compound & space group & case & functional & remark & highest optical phonon frequency at Γ [cm⁻¹] & expt. \\
\hline
RbAgBr2 & R-3m, no. 166 & - & DFT-r2SCAN & without LO-TO splitting & 117 & - \\
CrMo2Os6Si3 & Immm, no. 71 & - & DFT-PBEsol & without LO-TO splitting & 368 & - \\
TlNbOBr4 & C2, no. 5 & strained +1.8% in shear between [010] and [100] & r²SCAN+rVV10 & without LO-TO splitting & 695 & - \\
Ti2Co & I4/mmm & - & PET-OMat-S (machine-learned potential) & without LO-TO splitting & 330 & - \\
Ta2V3Mn & R-3m, no. 166 & - & DFT-r2SCAN & without LO-TO splitting & 421 & - \\
SiGe7 & I-42m & - & DFT-PBEsol & without LO-TO splitting & 380 & - \\
SrCrO4 & I4_1/amd, no. 141 & - & DFT-PBEsol & without LO-TO splitting & 931 & SrCrO4 (P21/c): highest zone-centre phonon = 970 cm⁻¹ (single crystal, Raman spectroscopy) \\
In3GaP2Sb2 & C2, no. 5 & - & DFT-r2SCAN & without LO-TO splitting & 331 & - \\
xenotime-type LuPO4 & - & - & DFT-r2SCAN & without LO-TO splitting & 1068 & highest zone-centre phonon = 1067 cm⁻¹ (295 K, micro-Raman) \\
NbRh3 & Pm-3m & - & HSE12 & without LO-TO splitting & 241 & - \\
C2ZnN2S2 & P2_1/c, no. 14 & - & HSE06+D3(BJ) & without LO-TO splitting & 2227 & - \\
Au4AgIn & C2/m, no. 12 & +1.6% strain along the [001] axis, no transverse cell relaxation & DFT-r2SCAN & without LO-TO splitting & 139 & - \\
ZrCuAuZn & F-43m, no. 216 & - & DFT-PBEsol & without LO-TO splitting & 190 & - \\
NbW3Se7Te & P3m1, no. 156 & - & rVV10 & without LO-TO splitting & 297 & - \\
SrCuBiF & P4/nmm, no. 129 & - & DFT-HSE06 & without LO-TO splitting & 290 & - \\
BaWS4 & I4_1/amd, no. 141 & - & vdW-DF3-opt1 & without LO-TO splitting & 489 & - \\
N & P6_3/mmc, no. 194 & under 1 GPa pressure & PBEsol+D3(BJ) & without LO-TO splitting & 2373 & N2 (Pa-3) at ambient pressure: highest zone-centre phonon = 2328 cm⁻¹ (Raman) \\
BaCaSiBi & Pmmm, no. 47 & - & DFT-r2SCAN & without LO-TO splitting & 171 & - \\
RbAsS2 & Cc, no. 9 & - & DFT (LDA) & without LO-TO splitting & 429 & - \\
FeSi & Pm-3m, no. 221 & +2% (001) biaxial strain & DFT-HSE06 & without LO-TO splitting & 301 & unstrained FeSi (cubic, P213): highest zone-centre phonon = 466 cm⁻¹ (single crystal, 20 K, infrared reflectivity with Kramers-Kronig analysis) \\
Sr2SeS2 & C2/m & on the lattice of Ba2SeS2 & DFT-r2SCAN & without LO-TO splitting & 220 & - \\
Ga4AlP4As & Imm2, no. 44 & +0.8% (010) biaxial strain & DFT-r2SCAN & without LO-TO splitting & 452 & - \\
BaAgAuF6 & C2, no. 5 & - & DFT-r2SCAN & without LO-TO splitting & 601 & - \\
Zn2SbBr & I-42d, no. 122 & - & PET-MAD-S 1.6 (machine-learned potential) & without LO-TO splitting & 245 & - \\
ZrTiGe2O8 & Immm & at 2.5 GPa & DFT-PBEsol & without LO-TO splitting & 819 & - \\
InGa5ScN7 & R3m & - & DFT-r2SCAN & without LO-TO splitting & 730 & - \\
La3TaO7 & C222_1, no. 20 & - & DFT-PBEsol & without LO-TO splitting & 807 & - \\
ZrHfAlC & P-3m1, no. 164 & - & DFT-PBEsol & without LO-TO splitting & 602 & - \\
AlB3N4 & P-43m & -3% uniaxial strain along [111] & DFT-r2SCAN & without LO-TO splitting & 1074 & - \\
Ti2MoAl3 & Cmmm, no. 65 & - & DFT-HSE06 & without LO-TO splitting & 348 & - \\
Y2Ni4SnSi3 & Amm2, no. 38 & - & DFT-r2SCAN & without LO-TO splitting & 396 & - \\
Ta3Mo & Immm & - & DFT-HSE06 & without LO-TO splitting & 218 & - \\